Simulation summary

1. orthorhombic Sc15RhMo8O48 (Fmm2, no. 42): r2SCAN meta-GGA ΔHf -2.96 eV per atom
2. Ba16Te7SeO40 (P-1): r2SCANh calculated fundamental gap including spin–orbit effects 4.05 eV, D_calc 6.36 g/cc, formation energy with respect to competing phases 74 meV per atom
3. Ba2Cu3VS6 (C2/c): r2SCAN meta-GGA ΔHf -1.27 eV per atom
4. hexagonal Ba2RhCu (P63/mmc, no. 194): vdW-DF-cx net magnetization 0.00 μB per atom
5. tetragonal Cu2InAlTe4 (I-4, no. 82), Co dopant on an Al site: r2SCAN+rVV10, against HSE06's band edges donor ionization energy 1.52 eV, acceptor transition level relative to the valence band maximum 0.15 eV, deepest defect transition level, from the nearer of the VBM and CBM 0.15 eV
6. cubic Y2CdIn (Fm-3m, no. 225), (100) surface plane: r2SCAN meta-GGA γ_surf 1.27 J/m2
7. Hf4GaP (P4/mcc): r2SCAN+rVV10 net magnetization 0.00 μB per atom
8. trigonal Pb2SeBr2 (P-3m1, no. 164), (0001) surface plane: r2SCAN+rVV10 ionization potential 6.52 eV
9. orthorhombic GdNi2Al (Pmma, no. 51): r2SCAN meta-GGA average volume per atom 16.5 Å³/atom
10. LiGe2N3 (Cmc21): evGW0 calculated energy gap 5.23 eV [measured: band gap = 4.16 eV]
11. orthorhombic La3FeO6 (Cmc21, no. 36): r2SCAN meta-GGA average volume per atom 15.8 Å³/atom
12. hexagonal Ti4SiN2 (P63/mmc, no. 194), (10-12) surface plane: r2SCAN meta-GGA WF 3.64 eV
13. B1 baria: DFT (PBEsol) ΔHf -2.60 eV per atom [measured: formation enthalpy = -133.4 kcal/mol (rock-salt, 298 K)]
14. Sr3Pt4In4 (Immm): r2SCAN meta-GGA ΔHf -0.85 eV per atom
15. Sc2Hf3BN4 (C2/m), (301) surface: the study of adsorption in HSE06 (starting from r2SCAN's structures) H adsorption energy (HSE06) -0.692 eV
16. tetragonal Cu23Ag24P (P4mm, no. 99), spin-paired calculation: r2SCAN meta-GGA D_calc 9.78 g/cc, atomisation energy per atom 3.33 eV per atom, total DOS at the Fermi energy 0.246 per eV per atom